Computed values

ordered NaAgSe₀.₅Te₀.₅ (P4mm, #99) was studied in r2SCAN+D3(BJ), where its stiffness matrix element C33 equals 64.77 GPa, its stiffness matrix element C44 equals 14.78 GPa, its Poisson's ratio (Hill) equals 0.313, its longitudinal sound velocity vl (polycrystalline) equals 3.328 km s⁻¹, its transverse elastic wave velocity in the polycrystal equals 1.738 km s⁻¹ and its ΘD (elastic) equals 203.7 K.

PbCaZrSnO6 (F-43m) was studied in DFT-PBEsol (remark: doubtful), where its average distance from the Zr site to its 6 nearest neighbors equals 2.051 Å.

Within DFT-PBEsol, VTa (R3̄m, #166) is found to have a density of electronic states g(E) within roughly 0.2 eV on either side of the Fermi level of 1.790 states/eV per atom and a mean Fermi velocity ⟨vF⟩ of 3.626 10⁵ m/s.

Within TPSS, ordered Ba₀.₅Sr₀.₅TiO₃ (Pm, #6) (+0.8% biaxial strain in the (100) plane) is found to have a calculated Eg^dir of 2.349 eV. Measurements on Ba0.5Sr0.5TiO3 (alloy, Pm-3m) find a smallest direct gap of 3.96 eV (film, optical transmittance).

Au₃Ag₄In₅ (Cm, #8) (-2.25% biaxial strain in the (010) plane) was studied in DFT-r2SCAN, where its cell volume per atom equals 19.9 Å^3/atom.

cubic perovskite lead titanium oxide was studied in DFT-PBEsol, where its Poisson's ratio (Hill) equals 0.278, its longitudinal sound velocity vl (polycrystalline) equals 6.208 km s⁻¹, its transverse elastic wave velocity in the polycrystal equals 3.440 km s⁻¹ and its ΘD (elastic) equals 497.6 K. In experiments on PbTiO3 (tetragonal perovskite, P4mm), the Poisson's ratio is 0.2. In experiments on PbTiO3 (P4mm), the Debye temperature is 337 K (polycrystal, calorimetric, specific heat).

AuCuSn8 (C222) (+2% uniaxial strain along [100]) was studied in DFT-PBEsol, where its cell length a equals 6.566 Å, its lattice constant b equals 11.50 Å, its lattice parameter c equals 6.425 Å, its ρ equals 8.286 g/cm^3, its average distance from each atom to its closest neighbor equals 2.776 Å and its shortest bond length from Au to its first coordination sphere equals 2.855 Å.

Within DFT-PBE, a freestanding sheet of GeSb₂Se₄ (remark: doubtful: the gap is so narrow that the bands may be crossed or inverted) is found to have a calculated band gap Eg of 0.08 eV.

SnZnO₂ (P4̄m2, #115) was studied in DFT-PBE, where its ρ equals 5.718 g/cm^3, its average distance from each atom to its closest neighbor equals 2.103 Å, its cell length a equals 3.486 Å, its lattice parameter c equals 5.163 Å and its average distance from the Sn site to its 4 nearest neighbors equals 2.329 Å.

Ta₂NbAsO₁₀ (Amm2, #38) (+3% biaxial strain in the (001) plane) was studied in PET-OMat-S+D3(BJ) (machine-learned potential), where its cell volume per atom equals 16.9 Å^3/atom.

NbVWO8 (Cm) was studied in DFT-PBEsol, where its cell length a equals 20.05 Å, its lattice constant b equals 3.755 Å, its lattice parameter c equals 3.880 Å, its ρ equals 5.182 g/cm^3, its average distance from each atom to its closest neighbor equals 1.801 Å and its conventional unit cell angle β equals 90.50 degrees.

ZrSiGe₂ (P4̄m2, #115) was studied in SevenNet-l3i5 (machine-learned potential) (remark: doubtful: it relaxed to a cell whose proportions differ from the given one's by over 8%; without LO-TO splitting), where its highest phonon wavenumber at q = 0 (without LO–TO splitting) equals 308 cm-1.

Within PET-OMAD-S+D3(BJ) (machine-learned potential), ordered MoS₀.₅SeTe₀.₅ (P2₁/m, #11) (+2.4% biaxial strain in the (001) plane) is found to have an energy difference ΔE with respect to the unstrained lattice of 13.33 meV atom⁻¹ and an average in-plane stress (tensile positive) of 4.489 GPa.

Pb₂Bi₂Te₅ (Cm, #8) was studied in DFT-PBEsol, where its cell volume per atom equals 34.8 Å^3/atom.

Sc3In2N5 (I4/mmm) (+1.5% biaxial strain in the (001) plane) was studied in DFT-PBE (remark: without LO-TO splitting), where its highest phonon wavenumber at q = 0 (without LO–TO splitting) equals 621 cm-1.

CoNi3Ge2Si2 (Pm) was studied in rSCAN (remark: doubtful: it includes the strain energy of another functional's geometry), where its enthalpy of formation equals -0.33 eV per atom.

InAlN2 (Cm) (+3% uniaxial strain along [100]) was studied in RPBE, where its cell volume per atom equals 13.6 Å^3/atom.

kappa-phase Hf₉W₄S (+1% biaxial strain in the (0001) plane) was studied in DFT-PBEsol, where its density of electronic states g(E) within roughly 0.4 eV on either side of the Fermi level equals 0.829 states/eV per atom, its energy difference ΔE with respect to the unstrained lattice equals 2.645 meV atom⁻¹ and its average in-plane stress (tensile positive) equals 2.260 GPa.

Within PET-OMat-S (machine-learned potential), YAlBN₃ (P3m1, #156) is found to have a frequency of the lowest Γ-point optical mode (negative values denote imaginary frequencies) of -165.5 cm-1.

ordered Ge₀.₆₂₅Si₀.₃₇₅ (P3m1, #156) was studied in PET-MAD-S 1.6 (machine-learned potential), where its cell volume per atom equals 21.7 Å^3/atom.

Within PBE+U, GdRe2B2 (Fddd) is found to have a calculated E_CBM − E_VBM over the mesh k-points only (may exceed the true Eg, taken as 0 if below 0.1 eV) of 0.00 eV.

Within BLYP, La₂ScAlO₆ (R3̄, #148) (-1.6% biaxial strain in the (0001) plane) (remark: doubtful) is found to have a harmonic mean of the directional hole effective masses of 1.764 mₑ.

Within DFT (LDA), Co₃NiGe₄ (R3, #146) (+0.8% biaxial strain in the (0001) plane) is found to have a calculated band gap Eg of 0.00 eV.

L12 ScPd3 (Pm-3m) was studied in SevenNet-0 (machine-learned potential), where its enthalpy of formation equals -0.89 eV per atom.